Simulation summary

Bi3S4 (bismuth sulfide) (C2/m) was studied in hybrid DFT (HSE06) (remark: doubtful: it includes the strain energy of another functional's geometry), where its ΔE_f equals -0.20 eV atom⁻¹. Within BEEF-vdW, Mn4ZnGaC2 (manganese zinc gallium carbide) (P-6m2) is found to have a mean density of states in a window of roughly ±0.2 eV centred on E_F of 0.565 states/eV per atom, an electron spin polarization in an energy window around E_F of -18.70 % and a largest atomic spin magnetic moment of 2.268 Bohr magnetons. C7BrF4N (Pna2_1) (under 3 GPa pressure) was studied in TASK, where its calculated bandgap equals 3.64 eV. Within DFT (PBEsol), U2Cr3Si (uranium chromium silicide) (P6_3/mmc) is found to have an average volume per atom of 14.6 Å^3/atom. Li4IrAuIn2 (P-6m2) was studied in PET-MAD-S 1.6 (machine-learned potential) (remark: without LO-TO splitting), where its highest optical phonon frequency at Γ equals 424 1/cm. Mn4Fe2GaGe (manganese iron gallium germanide) (Pmmm) was studied in PET-OMat-S (machine-learned potential) (remark: doubtful: it relaxed to a cell whose proportions differ from the given one's by over 8%), where its incompressibility equals 146 GPa. delafossite LaCuO2 ((10-10) biaxial strain, ε = +0.8%) was studied in PBEsol+D3(BJ)-ATM, where its average volume per atom equals 17.5 Å^3/atom. In the lab, unstrained LaCuO2 (R-3m) shows a volume of 18.10 Å³/atom (diffraction). SrPtBr6 (strontium platinum bromide) (R-3) was studied in DFT (r2SCAN), where its electron band mass equals 1.89 m_0. Sr2Mo2CP2 (C2/m) ((100) biaxial strain, ε = -1%) was studied in MACE-MPA-0 (machine-learned potential), where its average volume per atom equals 19.7 Å^3/atom. bismuth-IV ((010) biaxial strain, ε = -2.25%) was studied in DFT (PBEsol), where its calculated bandgap equals 0.00 eV. In experiments on Bi (phase not stated), the band gap is 0.8 eV (monolayer, planar honeycomb bonded to SiC(0001), topologically nontrivial gap). intermetallic TiCr2Pd9 (P4/mmm) was studied in MACE-MPA-0 (machine-learned potential), where its c44 equals 96.76 GPa, its Poisson's ratio (Hill) equals 0.295, its speed of sound (longitudinal, polycrystalline) equals 5.075 km s⁻¹, its polycrystalline shear wave velocity equals 2.736 km s⁻¹ and its θ_D^el equals 367.1 K. Within GW (G₀W₀@r2SCAN), ZrSnPt2Se8 (P1) (-2% biaxial strain in the (001) plane) is found to have a calculated bandgap of 1.03 eV. Within MACE-MPA-0 (machine-learned potential), Hf2TiGeO8 (Cmmm) is found to have a ΔE_f of -3.04 eV atom⁻¹. Sr2TeSe2 (I4/mmm) was studied in DFT (PBEsol), where its average volume per atom equals 29.7 Å^3/atom. Within MS-B86bl, Ba2Ag4InSi3 (barium silver indium silicide) (P-4m2) is found to have an average volume per atom of 23.0 Å^3/atom. Within rev-vdW-DF2, iron(III) iodide (P6_3/mcm) (in the RuI3 lattice) is found to have an electron spin polarization in an energy window around E_F of -87.47 % and a largest atomic spin magnetic moment of 1.040 Bohr magnetons.